DFT results

KRb3Pd2H4 (space group #38), -0.8% strain applied along the [010] axis
functional: DD-RSH-CAM
calculated smallest direct gap: 2.650 eV

orthorhombic Ag2SO4 (space group #70)
functional: evGW@r2SCAN
calculated smallest direct gap: 4.220 eV

BaCdOSe (space group #186)
functional: HSE06
calculated smallest direct gap: 2.615 eV

Cs2KCo3Se6 (space group #12), (100) plane strained biaxially by +2.4%, remaining dimensions unchanged
functional: HSE06
calculated smallest direct gap: 1.702 eV
energy relative to the unstrained cell: 9.962 meV/atom
mean in-plane stress, positive in tension: 2.749 GPa

HgSc4As4Se (space group #160), +3% strain applied along the [11-20] axis
functional: revPBE0+SOC
calculated smallest direct gap: 2.790 eV

Cs3Ag2Cl2Br3 (space group #139), +1% strain applied along the [110] axis
functional: HSE06
calculated smallest direct gap: 3.893 eV

NaSe (space group C2/m), on the lattice of NaS
functional: HSE06
calculated smallest direct gap: 1.790 eV

CsHS (space group #11)
functional: HSE06
calculated smallest direct gap: 4.257 eV

BeInAlSe4 (space group #82)
functional: HSE06
calculated smallest direct gap: 2.520 eV

MgSb2O6 (space group #162)
functional: r2SCAN+D3(BJ)-ATM
calculated smallest direct gap: 3.263 eV
expt.: MgSb2O6 (P42/mnm): optical gap = 4.05 eV (the middle of three measurements from 3.86 to 4.3 eV, at an unstated temperature)

γ-TeO2 (space group #19)
functional: LDA
calculated smallest direct gap: 3.027 eV
expt.: TeO2 (alpha-TeO2 (paratellurite), P41212): smallest direct gap = 3.79 eV (powder, diffuse reflectance spectroscopy)

B2PAs (space group #115), at a pressure of 12 GPa
functional: HSE06
calculated smallest direct gap: 1.945 eV

MgCd2Zn2S5 (space group #44), biaxially strained by -1% in the (001) plane
functional: HSE06
calculated smallest direct gap: 2.747 eV
energy relative to the unstrained cell: 0.953 meV/atom
mean in-plane stress, positive in tension: -0.683 GPa

β-BaHfP2O8, (0001) plane strained biaxially by +1.5%, remaining dimensions unchanged
functional: revPBE0
calculated smallest direct gap: 6.983 eV

La2O2Se (space group #164), at a pressure of 1 GPa
functional: HSEsol
calculated smallest direct gap: 3.564 eV

Cs2GeP2 (space group #72), biaxially strained by -3.6% in the (100) plane
functional: HSE06
calculated smallest direct gap: 2.404 eV
energy relative to the unstrained cell: 15.81 meV/atom
mean in-plane stress, positive in tension: -2.079 GPa